DFT results

EuCd2Sb2 (P-3m1) | r2SCAN meta-GGA | net magnetization: 1.40 μ_B/atom; vs measured: saturation moment per atom = 1.4 μB (trigonal, single crystal, in a saturating field, 2 K, isothermal magnetisation)
LaSbF8 (Cccm) | r2SCAN meta-GGA | volume per atom: 17.8 Å^3/atom